Calculated properties

YP (yttrium phosphide) (space group I4/mmm, No. 139) | PBEsol | V/N: 22 Å³/atom [experimental value: YP (Fm-3m): volume 22.57 Å³/atom (diffraction)]
monoclinic HfO2 (space group P21/c) | MACE-MPA-0 (machine-learned potential) | V/N: 12 Å³/atom [experimental value: volume 11.53 Å³/atom (diffraction)]